Computed values

With GGA-PBEsol, we obtain for ZrO2 (Pca21) a density of 6.079 g/cm³, a mean distance to the nearest neighbour of 2.065 Å, a lattice constant a of 5.258 Å, a lattice constant b of 5.050 Å, a lattice constant c of 5.071 Å and a shortest distance from Zr to another atom of 2.035 Å. Measurements on it find a = 5.26, b = 5.068, c = 5.077 Å (diffraction, on the paper's own axes). Measurements on ZrO2 (baddeleyite, P21/c) find a density of 5.89 g/cm³ (specific gravity).

Calculations on In3AlGa2As6 (P31m) with GGA-PBEsol yield a density of 5.233 g/cm³, a mean distance to the nearest neighbour of 2.501 Å, a lattice constant a of 7.172 Å, a lattice constant c of 6.841 Å and a mean distance from the As site to its 4 nearest neighbours of 2.547 Å.

Calculations on Rh₃O₄ (Fd3̄m, no. 227) with GGA-PBE yield a density of 7.511 g/cm³, a mean distance to the nearest neighbour of 2.065 Å, a lattice constant a of 8.703 Å and a mean distance from the Rh site to its first shell of neighbours of 2.069 Å.

Calculations on GaScO₃ (P6₃/mmc, no. 194) with GGA-PBE yield a density of 4.746 g/cm³, a mean distance to the nearest neighbour of 1.992 Å, a lattice constant a of 3.324 Å, a lattice constant c of 11.89 Å and a shortest distance from Ga to another atom of 1.919 Å.

With GGA-PBE, we obtain for Ti3SiO8 (C2/m) a density of 4.136 g/cm³, a mean distance to the nearest neighbour of 1.870 Å, a lattice constant a of 9.048 Å, a lattice constant b of 5.834 Å, a lattice constant c of 4.559 Å and a β of the conventional cell of 90.12 °.

Calculations on ordered Nb₀.₅Ta₀.₅Si (Pmm2, no. 25) with GGA-PBEsol yield a density of 8.766 g/cm³, a mean distance to the nearest neighbour of 2.646 Å, a lattice constant a of 3.234 Å, a lattice constant b of 3.983 Å, a lattice constant c of 4.854 Å and a mean distance from the Nb site to its 12 nearest neighbours of 2.838 Å.

With GGA-PBEsol, we obtain for AlMn₃C (Pm3̄m, no. 221) a density of 6.378 g/cm³, a mean distance to the nearest neighbour of 2.035 Å, a lattice constant a of 3.758 Å and a mean distance from the Mn site to its 2 nearest neighbours of 1.879 Å. In experiments on it, a = 3.87 Å (cubic, fcc metal sublattice with interstitial C).

Calculations on GaV₆Si (Pm3̄, no. 200) (biaxially strained by -1.5% in the (001) plane) with GGA-PBE yield a density of 6.319 g/cm³, a mean distance to the nearest neighbour of 2.384 Å, a shortest distance from Ga to its first shell of neighbours of 2.646 Å, a longest distance from Ga to its first shell of neighbours of 2.687 Å and a strain normal to the (001) plane of 1.680 %.